DFT results

| Compound | Space group | Functional | Result | experimental value |
|---|---|---|---|---|
| PbGeSSe | Pm | rev-vdW-DF2 | calculated VBM–CBM gap 0.6 eV | - |
| ZnO | P42/mnm | MACE-MPA-0 (machine-learned potential) | V/N 13 Å³ per atom | ZnO (P63mc): volume 11.80 Å³/atom (diffraction) |